Calculated properties

compound, space group, system, lab value, theory, remark, result
GaCuF₄, #65, -, -, SevenNet-l3i5 (machine-learned potential), without LO-TO splitting, top zone-centre optical mode 445 cm^-1
BaSe3, P-421m, -1.5% uniaxial strain along [100], "unstrained BaSe3 (P-421m): smallest direct gap 1.7 eV (powder, optical absorption edge)", GLLB-SC, -, calculated smallest valence-to-conduction band gap at the same k-point 1.920 eV
Ti₂HfPb₃O₉, #65, 6 GPa, -, MACE-MPA-0+D3(BJ) (machine-learned potential), -, atomic volume 13 Å³ per atom
FeCo, #221, -, "saturation moment per atom 2.35 μB (CsCl type (B2), atomically ordered)", GGA-PBEsol, -, magnetic moment per atom 2.2 Bohr magnetons per atom
2H-tungsten diselenide, #194, -, band gap 1.2 eV (n-type), r2SCAN meta-GGA, -, calculated energy gap 1.1 eV
ZrVTe8, P422, +0.5% uniaxial strain along [110], -, GGA-PBEsol, -, atomic volume 29 Å³ per atom
SnMgS₂, -, "2D sheet, uniaxial ε = +4% along the shortest lattice translation", -, r2SCAN meta-GGA, -, calculated smallest valence-to-conduction band gap at the same k-point 2.094 eV
HfSSe, #156, +2% strain applied along the [112̄0] axis, -, PET-OMAD-S+D3(BJ) (machine-learned potential), -, E_strained − E_unstrained 2.858 meV per atom; stress along the uniaxial loading direction (positive for tension) 2.159 GPa
θ-dinickel silicide, -, -, volume 10.51 Å³/atom (diffraction), GGA-PBE, -, atomic volume 11 Å³ per atom
Sn₂ZrHfSe₈, #5, "-3% equibiaxial strain in (010), other strain components zero", -, GGA-PBEsol, -, mean nearest-neighbour distance 2.523 Å; minimum distance from Sn to its nearest neighbors 2.548 Å; first-shell Sn bond distance (max.) 2.551 Å
InScO₃, #155, "biaxial ε∥ = -1%, (0001) plane", -, r2SCAN meta-GGA, -, cell length a 5.369 Å; lattice constant c 14.68 Å; D_calc 5.651 g/cm³; mean nearest-neighbour distance 2.093 Å; minimum distance from O to its nearest neighbors 2.071 Å; first-shell O bond distance (max.) 2.264 Å
Zn₄Fe₂K₂O₇, #136, -, -, PBE+U, -, magnetic moment per atom 0.0 Bohr magnetons per atom
In₇Cu₃Ni₄, #156, 10 GPa, -, GGA-PBEsol, doubtful, atomic volume 16 Å³ per atom
Re2AgGa, P4/mmm, at 8 GPa, -, GGA-PBE, -, density of states N(E) averaged over approximately EF ± 0.2 eV 0.825 states/eV per atom; avg. Fermi velocity vF 4.509 10⁵ m/s
ordered Hf₀.₅Zr₀.₅O₂, #115, -1.5% strain applied along the [001] axis, -, AM05, -, calculated energy gap 4.1 eV
yttrium trifluoride, #225, -, YF3 (Pnma): volume 11.95 Å³/atom (diffraction), r2SCAN meta-GGA, -, atomic volume 11 Å³ per atom
zinc-blende SiGe, F-43m, +1.5% biaxial strain in the (001) plane, -, GFN1-xTB (tight binding), -, lowest optical-branch frequency at the BZ center (negative for an imaginary mode) 321.9 cm^-1
NiMoSi, #216, -, -, MACE-MPA-0 (machine-learned potential), -, atomic volume 15 Å³ per atom
tantalum(IV) sulfide, -, 2D sheet, -, vdW-DF-C09, -, density of states N(E) averaged over approximately EF ± 0.4 eV 0.438 states/eV per atom; max. Γ phonon freq. (computed cell) 372.9 cm^-1
Al₂Co₃C, #212, -, -, GGA-PBE, -, ΔEf -0.2 eV per atom
platinum(IV) sulfide, #164, -, volume 18.26 Å³/atom (diffraction), PBE+D3(BJ), -, atomic volume 17 Å³ per atom
Ba4EuGa5Pb, Amm2, -, -, PBE+U, -, cell length a 10.84 Å; b-axis lattice constant 6.026 Å; lattice constant c 10.40 Å
iron, #139, -, "Fe (Im-3m): volume 11.70 Å³/atom (8 K, diffraction)", r2SCAN meta-GGA, -, atomic volume 11 Å³ per atom
AlGaIn₂S₆, #187, 1 GPa, -, HSE06@PBE, -, calculated smallest valence-to-conduction band gap at the same k-point 1.401 eV
GeO2, P63/mmc, -, GeO2 (P42/mnm): volume 9.26 Å³/atom (diffraction), GGA-PBEsol, -, atomic volume 21 Å³ per atom
thorium monosulfide, #225, -, -, GGA-PBEsol, without LO-TO splitting, top zone-centre optical mode 293 cm^-1
NbInCs₄Br₁₂, #166, -, -, optB88-vdW, -, atomic volume 35 Å³ per atom
CoPtNi, P3m1, -, -, GGA-PBE, -, density of states N(E) averaged over approximately EF ± 0.2 eV 1.130 states/eV per atom; avg. Fermi velocity vF 3.389 10⁵ m/s; spin polarization near the Fermi level -69.20 %; max. atomic spin moment ms 1.833 Bohr magnetons
GaInO₃, #161, "+3% equibiaxial strain in (112̄0), other strain components zero", -, GLLB-SC, -, electron effective mass m* 0.21 m_0
Co₂Rh₂Ru₂TiTa, #47, "biaxial ε∥ = -1.2%, (001) plane", -, GGA-PBEsol, -, atomic volume 13 Å³ per atom
ordered CdSe₀.₅Te₀.₅, #156, "biaxial ε∥ = -1.5%, (0001) plane", -, GGA-PBE, -, lowest optical-branch frequency at the BZ center (negative for an imaginary mode) 24.86 cm^-1
Sn₂LaLiO₆, #25, -, -, PBE+D3(BJ), doubtful: it includes the strain energy of another functional's geometry, ΔEf -2.2 eV per atom